DFT results

gallium phosphide (GaP), (10-10)-oriented slab, about 10 Å thick, with Sb for the outermost P; rSCAN; theoretical Eg: 0.00 eV
molybdenum rhenium selenide (MoReSe4), 2D slab; DFT-PBEsol; unit cell dimension a: 3.189 Å; unit-cell edge length b: 5.682 Å; nearest-neighbor distance averaged over all atoms: 2.504 Å; vertical height h between the lowest and highest atoms: 3.590 Å; mean interatomic distance between selenium and its 3 nearest neighbouring atoms: 2.526 Å
lithium titanium oxide (Li2TiO3) [C2/c]; DFT-PBEsol; cell volume per atom: 8.5 Å³ per atom
cobalt carbide (Co2C) [Pnnm], (001) surface plane, 7.1 Å film; DFT-PBE (remark: doubtful: it includes the strain energy of another functional's geometry); surface formation energy: 2.79 J/m2
Al6As4BiSb [C222]; DFT-PBEsol; harmonic mean of the directional hole effective masses: 0.172 m_e; VRH shear modulus G: 33.57 GPa; isotropic Young's modulus in the Voigt–Reuss–Hill (VRH) scheme: 85.45 GPa; largest normal-mode wavenumber at the simulation cell's Brillouin-zone center: 361.8 cm^-1; ΔH_mix relative to Al3As2Bi (I-4m2) and Al3As2Sb (I-4m2): 0.596 meV/atom
hafnium tin oxide (HfSnO4) [Cmmm], (010) surface plane, 13.8 Å film; MACE-MPA-0 (machine-learned potential); surface formation energy: 1.03 J/m2
As2Sb2SeTe5 [Pm], 2D slab, 2 layers; PBE+D3(BJ); theoretical direct gap Eg,dir: 0.463 eV
Zr6CN3 [R3], Vac_N^× (site 2 of 3), 30-atom cell; DFT-PBEsol; density of electronic states g(E) within roughly 0.4 eV on either side of the Fermi level: 0.607 states/eV per atom
barium strontium fluoride (BaSrF4) [R-3m], (11-20) surface plane, 6.5 Å film; DFT-PBE; ionization energy: 6.16 eV
hafnium zirconium titanium nitride (HfZrTiN3) [P3m1]; SCAN; density of electronic states g(E) within roughly 0.4 eV on either side of the Fermi level: 0.341 states/eV per atom
HfReS2Se2 [P-6m2], P_Se, under +2.4% of biaxial strain in the (0001) plane (on the ordered crystal's own axes), 1 in 8; rev-vdW-DF2; substitutional energy: 1.75 eV
titanium ruthenium germanide (TiRuGe) [P4/nmm], Si_Ge, 1 in 8; DFT-PBEsol; density of electronic states g(E) within roughly 0.4 eV on either side of the Fermi level: 0.568 states/eV per atom
RhCo intermetallic [P-6m2], (11-20) surface plane, 8.0 Å film; DFT (LDA); density of electronic states g(E) within roughly 0.2 eV on either side of the Fermi level: 1.760 states/eV per atom; spin polarization near the Fermi level: -26.19 %; maximum atom-resolved spin moment: 1.944 μB
NiAuSn2 intermetallic [P-3m1], (11-20) surface plane, 4.2 Å film; DFT-PBE; work function Φ: 4.22 eV
magnesium cadmium zinc oxide (MgCdZnO3) [P3m1], P_O (next to 3 Cd and 3 Zn), 1 in 12; DFT-PBEsol; unit cell dimension a: 3.134 Å; unit-cell edge length c: 7.927 Å; ⟨d⟩ from the doped site to its 6 NNs: 2.392 Å; atomic volume change ΔΩ/Ω0: 5.260 %
Sn2Ge2H, sheet, with F for the outermost H; DFT-PBEsol; nearest-neighbor distance averaged over all atoms: 2.285 Å; vertical height h between the lowest and highest atoms: 14.96 Å; nearest-neighbour distance from a substitution site to the rest of the slab: 1.922 Å
Mg3ZnIn2 [P-62m], neutral H interstitial, 36-atom cell; DFT-r2SCAN; maximum host-atom displacement: 0.227 Å
Zr2Se3S3 [Pm], sheet, 2 layers; DFT (LDA) (remark: doubtful); ionization energy: 5.39 eV
Ge2SiC [P3m1], Al_Ge (3-fold site), 1 in 18; DFT-PBE; density of electronic states g(E) within roughly 0.4 eV on either side of the Fermi level: 0.140 states/eV per atom
PtNiS2 [R3m], sheet, 2 layers; rev-vdW-DF2; density of electronic states g(E) within roughly 0.2 eV on either side of the Fermi level: 0.589 states/eV per atom
BC2N [P222_1], (110) surface plane, 5.1 Å film; DFT-PBE (remark: doubtful: it includes the strain energy of another functional's geometry); surface formation energy: 1.96 J/m2
HfZr2CN2 [Immm], (010) surface, 9.2 Å film; DFT-PBE; density of electronic states g(E) within roughly 0.2 eV on either side of the Fermi level: 0.243 states/eV per atom
YPbPSe [P4/mmm], P_Se^×, 32-atom cell; DFT-PBE; density of electronic states g(E) within roughly 0.4 eV on either side of the Fermi level: 0.149 states/eV per atom
PtTe2 [P-3m1], (11-20) surface, 8.1 Å film; DFT (LDA); work function Φ: 5.06 eV [experimental value: PtTe2 (1T, P-3m1): work function 4.65 eV (single crystal, (001) face, ultraviolet photoelectron spectroscopy)]